First-principles data

Calculations on La2FeN3 (Immm) with DFT (r2SCAN) yield a calculated band-gap energy of 0.55 eV.

With hybrid DFT (HSE06), we obtain for PbGa2SiS6 (P1) a calculated band-gap energy of 3.26 eV.

With DFT (r2SCAN), we obtain for Li3Tl7 (P6_3mc) a calculated band-gap energy of 0.00 eV.

With hybrid DFT (HSE06), we obtain for Cs2PbGeBr6 (Fm-3m) a calculated band-gap energy of 1.49 eV.

Calculations on AuScGeTe3 (Cm) (nonmagnetic calculation) with r2SCAN+rVV10 yield a calculated band-gap energy of 0.30 eV.

Calculations on Li3Sn (P3m1) with DFT (r2SCAN) yield a calculated band-gap energy of 0.00 eV.

Calculations on Cu2Ga2Se3S (C2) with DD-RSH-CAM with spin-orbit coupling yield a calculated band-gap energy of 2.07 eV. Experimentally, CuGaS0.5Se1.5 (alloy, I-42d) has an optical gap of 1.67 eV (absorption).

Calculations on AuCl (P4_2/ncm) with hybrid DFT (HSE06) yield a calculated band-gap energy of 2.92 eV.

Calculations on ZnAs2 (Pna2_1) with hybrid DFT (HSE06) yield a calculated band-gap energy of 1.68 eV. In the lab, ZnAs2 (P21/c) shows a band gap of 0.9 eV (298 K).

Calculations on ZnCN2 (I-4m2) with rev-vdW-DF2 yield a calculated band-gap energy of 2.80 eV. When ZnCN2 (I-42d) is measured, the band gap is 4.32 eV (indirect gap).

Calculations on Cd(OH)Br (P3m1) with r2SCAN+rVV10 yield a calculated band-gap energy of 2.11 eV.

Calculations on ZnGeClF3 (Pmn2_1) with hybrid DFT (HSE06) yield a calculated band-gap energy of 5.87 eV.

Calculations on Hg7Br4 (C2/m) with hybrid DFT (HSE06) yield a calculated band-gap energy of 1.05 eV.

Calculations on La2RuH6 (Fm-3m) with DFT (r2SCAN) yield a calculated band-gap energy of 0.00 eV.

With DFT (r2SCAN), we obtain for RbCuH2 (C2/c) a calculated band-gap energy of 1.70 eV.

Calculations on NaZnAsO4 (I-4) with DFT (PBEsol) yield a calculated band-gap energy of 2.98 eV.